DFT results

Calculations on a neutral Hf antisite on the Ti site (Hf_Ti) in triclinic Hf5ZrTi2N4 (hafnium zirconium titanium nitride) in P1, no. 1 (36 atoms per supercell, pure elements as reference) with r²SCAN yield a formation energy of 0.18 eV.
With PET-OMAD-S (machine-learned potential), we obtain for the (101) surface of PtPd2Al in I4/mcm (4.4 Å film) a surface energy of 1.61 J/m².
With HSE, we obtain for tetragonal ordered Cd0.5Hg0.5S in P-4m2, no. 115 a lattice constant a of 4.178 Å, a lattice constant c of 11.79 Å, a density of 6.085 g/cm³, a mean distance to the nearest neighbour of 2.554 Å and a shortest distance between two atoms of 2.549 Å.
Calculations on Br substituting for As in beta-As2Te3 in R-3m (1 in 14) with HSE06+D3(BJ) yield a calculated widest gap near the Fermi level of 0.264 eV and a calculated gap between filled and empty levels of 0.264 eV. In experiments on undoped As2Te3 (amorphous), the optical gap is 0.83 eV (298 K, from (αħω)^1/2 extrapolation).
Calculations on a Ge-for-Ga substitution (Ge_Ga) (8-fold site) in orthorhombic Y2Pt4ZnGa3 intermetallic in C222, no. 21 (1 in every 9 substituted) with AM05 yield a density of states within about 0.4 eV of the Fermi level of 0.486 states/eV per atom.
With N12, we obtain for a neutral Si vacancy defect (v_Si) in tetragonal Hg2SiS4 in I-4, no. 82 (35-atom supercell) a calculated widest gap near the Fermi level of 1.145 eV and a calculated gap between filled and empty levels of 1.145 eV.
Calculations on the (11-20) face of trigonal Ag4CuIn3 intermetallic in P3m1, no. 156 (6.1-Å-thick slab) with HSE yield a calculated band gap of 0.00 eV.
Calculations on the (10-10) face of hexagonal UPdGa intermetallic in P-62m, no. 189 (11.7-Å-thick slab) with DFT-LDA yield a magnetic moment of 0.77 μB per atom.
Calculations on orthorhombic Au2Ag6Sb (gold silver antimonide) in Immm, no. 71 with WC yield a density of states within about 0.2 eV of the Fermi level of 0.255 states/eV per atom.
With HSE, we obtain for a C-for-S substitution (C_S) (4-fold site) in trigonal silver aluminum sulfide in P3m1, no. 156 (1 in every 18 substituted) (remark: doubtful: it includes the strain energy of another functional's geometry) a substitution energy of 6.58 eV.
Calculations on the (010) face of orthorhombic NiBi3 intermetallic in Pnma, no. 62 (8.2-Å-thick slab) with GGA-PBEsol yield a calculated band gap of 0.00 eV. Experiment gives bulk NiBi3 (Pnma) a band gap of 0 eV (a metal, no gap).
Calculations on a neutral Bi vacancy defect (v_Bi) in monoclinic Bi2ScS4Br in C2/m, no. 12 (48-atom supercell) with DD-r2SCANH (remark: doubtful: differences from other cells or methods may come from unequal k-meshes, smearings or other settings) yield a largest spin moment on one atom of 0.353 μB.
Calculations on a neutral Bi antisite on the Te site (Bi_Te) (site 1 of 2) in monoclinic Y6Ge2BiTe3 in C2/m, no. 12 (36-atom supercell) with optB88-vdW yield a density of states within about 0.4 eV of the Fermi level of 0.210 states/eV per atom.
Calculations on the (11-20) surface of RuCoCu2Al6 in P3m1 (4.1 Å film) with r²SCAN yield a surface energy of 1.71 J/m².
With PET-OMat-S+D3(BJ) (machine-learned potential), we obtain for InCl3 in C2/m a bulk modulus of 16 GPa.
Calculations on an As-for-S substitution (As_S) (next to 2 Sn and 1 Zr) in monoclinic ZrTiSn2S8 (zirconium titanium tin sulfide) in P2/m, no. 10 (1 in every 16 substituted) with DFT-LDA (remark: doubtful: it relaxed to a cell whose proportions differ from the given one's by over 8%) yield a substitution energy of 1.87 eV.
Calculations on tetragonal YPd9In2 intermetallic in P4/mmm, no. 123 with TM yield a density of states within about 0.4 eV of the Fermi level of 0.716 states/eV per atom.
Calculations on a neutral Co antisite on the Fe site (Co_Fe) (next to 8 Fe) in rhombohedral Fe6CoNi intermetallic in R-3m, no. 166 (32-atom supercell) with r²SCAN yield a mean outward shift of the defect site's first shell of neighbours of -0.002 Å and a largest shift of a host atom of 0.006 Å.
Calculations on a neutral La antisite on the Ag site (La_Ag) (6-fold site) in trigonal LaAg3Sb2 (lanthanum silver antimonide) in P-3m1, no. 164 (36 atoms per supercell, pure elements as reference) with r²SCAN yield a formation energy of -0.97 eV.
With r²SCAN, we obtain for BaCu4P2 in C2/m a lattice constant a of 3.957 Å, a lattice constant b of 15.21 Å and a lattice constant c of 4.023 Å.
With GGA-PBEsol, we obtain for orthorhombic Mg6S5Te in C222, no. 21 (remark: doubtful) a hole mass (harmonic mean over directions) of 1.001 m_e.
With r2SCAN+rVV10, we obtain for monoclinic W3As5Br in C2/m, no. 12 (dopants close together) a density of states within about 0.4 eV of the Fermi level of 0.411 states/eV per atom.
With MS0, we obtain for the (010) surface of Cu2HgSiS3Se in Cm (15.5 Å film) an ionization energy of 5.54 eV.
With GGA-PBEsol, we obtain for a neutral Se vacancy (site 3 of 3) in Cd4SnSe5 in C2/m (30-atom cell, from the pure elements) a formation energy of 2.30 eV.